Q: What does rVV10 give for C8H8Fe2N8O4S2 (P-1)?
A: The volume is 12.3 Å³ per atom.
As measured, it has a volume of 12.20 Å³/atom (183 K, diffraction).